Benchmark for BaIr2P2 (I4/mmm)

Volume. Experiment gives 19.58 Å³/atom (diffraction). Calculations give 19.72 Å³/atom with r²SCAN+rVV10, 20.08 Å³/atom with PET-MAD-S 1.6 (machine-learned potential), 20.19 Å³/atom with DFT-PBE, 19.39 Å³/atom with SCAN+rVV10, 20.33 Å³/atom with PET-OMat-S (machine-learned potential), 19.43 Å³/atom with DFT-PBEsol, 21.52 Å³/atom with BLYP, 19.99 Å³/atom with DFT-r2SCAN, 20.52 Å³/atom with revPBE, 19.45 Å³/atom with PET-OMAD-S (machine-learned potential), 19.65 Å³/atom with MS2, 19.03 Å³/atom with DFT (LDA), 19.82 Å³/atom with rev-vdW-DF2 and 19.73 Å³/atom with optB86b-vdW.

Superconducting temperature. In the lab it is 2.1 K (by resistivity and magnetisation, on a polycrystal). Calculations give 2.7 K with r²SCAN, by McMillan's formula, 2.5 K with Eliashberg theory (on r²SCAN's linear response, with PBEsol's spin-orbit correction), by isotropic Eliashberg theory, 2 K with anisotropic Eliashberg theory in PBEsol, 2.5 K with PBEsol + spin-orbit coupling, by Allen and Dynes formula, 1.8 K with isotropic Eliashberg theory in PBEsol, 2.7 K with r²SCAN, by Allen and Dynes formula, 2.1 K with PBEsol + spin-orbit coupling, 2.5 K with PBEsol + spin-orbit coupling, by McMillan's formula and 2.2 K with DFT-r2SCAN.

Lattice constant a. Measurements give 3.946 Å (diffraction) and 3.947 Å (ThCr2Si2-type tetragonal, single crystal, single-crystal X-ray diffraction). Calculations give 3.958 Å with DFT-r2SCAN and 3.94 Å with DFT-PBEsol.

Debye temperature. In the lab it is 292 K (ThCr2Si2-type tetragonal, ceramic, calorimetric, low-temperature specific heat). Calculations give 291.1 K with PET-OMAD-S (machine-learned potential), 295 K with DFT-r2SCAN and 292.4 K with DFT-PBEsol.

Lattice constant c. In the lab it is 12.572 Å (diffraction). Calculations give 12.76 Å with DFT-r2SCAN and 12.51 Å with DFT-PBEsol.